DFT results

| Compound | Space group | Case | Method | Remark | Result | measured |
|---|---|---|---|---|---|---|
| ZrO2 | P42/nmc | (100) surface, 7.2 Å film | DFT-LDA | - | calculated smallest direct gap 3.397 eV | ZrO2 (tetragonal, P42/nmc): smallest direct gap = 5.87 eV (film, nanostructure, 5 nm layers in Al2O3 nanolaminate, Al2O3 absorption subtracted, optical transmission and reflection) |
| monoclinic MoSeTe$_7$W$_3$ | Pm | - | PBE+D3(BJ) | - | volume 24.0 Å³ per atom | - |
| rhombohedral CdCl$_2$ | R$\bar{3}$m | 2D sheet, 2-layer | LAK | - | ionization energy 8.50 eV | - |
| orthorhombic CdO$_3$Zn$_2$(010) surface | Imm2 | 15.3 Å thick film | GGA-PBE | - | calculated smallest direct gap 0.609 eV | - |
| trigonal CdMg$_3$O$_6$Zn$_2$ | P31m | Li incorporated on the Zn sublattice (LiZn), 1 out of 6 | r²SCAN | - | substitution energy 1.20 eV | - |
| FeIrCo12 | R-3 | - | WC | doubtful: it includes the strain energy of another functional's geometry | energy of mixing from IrCo6 and FeCo6 in the R-3 structure -0.027 meV/atom | - |
| NiAs-type CrSb | P6$_3$/mmc | - | AM05 | - | calculated band gap 0.00 eV | band gap = 0 eV (a metal, no gap) |
| TaMoS2Se2 | P-6m2 | As substituting for S, 1 in 8 | DFT-LDA | - | density of states within about 0.4 eV of the Fermi level 0.418 states/eV per atom | - |
| PtNiSiGe | P21 | - | r²SCAN | - | formation energy -0.46 eV per atom | - |
| rhombohedral GaGdO$_3$ | R3c | - | MACE-MPA-0+D3(BJ) (machine-learned potential) | - | shear modulus (Hill average) 43.01 GPa; Young's modulus (Hill average) 117.1 GPa; highest zone-centre vibration of the computed cell 706.9 cm⁻¹; Poisson's ratio (Hill average) 0.361; longitudinal speed of sound in a polycrystal 4.941 km/s; transverse speed of sound in a polycrystal 2.303 km/s | - |
| D022 Pd$_3$V | - | - | PBE+rVV10L | - | magnetic moment 0.11 μB per atom | - |
| orthorhombic GeO$_4$Ru | Cmmm | - | r²SCAN | - | calculated band gap 0.00 eV | - |
| orthorhombic MgS$_5$Zn$_4$(100) surface | Imm2 | 3.8 Å thick film | r²SCAN | - | mean distance to the nearest neighbour 2.258 Å; distance between the film's outermost nuclei 2.484 Å; shortest distance between two atoms 2.238 Å | - |
| monoclinic AlIn$_3$P$_4$(010) surface | Cm | 6.2 Å thick film | revPBE | - | electron affinity 4.44 eV | - |
| orthorhombic In$_3$PSb$_2$ | Imm2 | - | SevenNet-0 (machine-learned potential) | - | shear modulus (Hill average) 12.45 GPa; Young's modulus (Hill average) 33.80 GPa; Poisson's ratio (Hill average) 0.357; Vickers hardness (empirical estimate) 1.880 GPa; longitudinal speed of sound in a polycrystal 3.286 km/s; transverse speed of sound in a polycrystal 1.549 km/s | - |
| monoclinic AsB$_2$N | Cm | - | r²SCAN | - | volume 9.4 Å³ per atom | - |
| rhombohedral Al$_2$CO | R3m | - | PBE+D3(BJ) | - | density 2.995 g/cm³; mean distance to the nearest neighbour 1.913 Å; mean distance from Al to its 4 nearest neighbours 1.951 Å | Al2CO (wurtzite, P63mc): density = 3.09 g/cm³ (X-ray density) |
| monoclinic N$_6$Ti$_5$V | C2/m | - | DFT-LDA | - | volume 8.9 Å³ per atom | - |
| rhombohedral PbSSnTe | R3m | - | GGA-PBE | - | lattice constant a 4.388 Å; lattice constant c 21.60 Å; density 6.716 g/cm³; mean distance to the nearest neighbour 3.021 Å; shortest distance between two atoms 2.959 Å | - |
| rhombohedral GaInO$_3$(0001) surface | R$\bar{3}$ | 18.8 Å thick film | GGA-PBEsol | - | ionization energy 6.25 eV | - |
| orthorhombic F$_8$HfNa$_3$ | Cmcm | neutral F monovacancy (VF) (next to 2 F and 4 Na), 24-atom supercell, elemental reference states | GGA-PBE | - | formation energy -0.42 eV | - |
| Mg2SnGeO4 | Pm | - | SevenNet-l3i5 (machine-learned potential) | - | highest zone-centre vibration of the computed cell 559.8 cm⁻¹ | - |
| MnP-type GePt(001) surface | Pnma | 9.2 Å thick film | SCAN | - | work function 4.85 eV | - |
| ZrSiS | P4/nmm | (100) surface, 7.0 Å film | GGA-PBE | doubtful | work function 4.86 eV | - |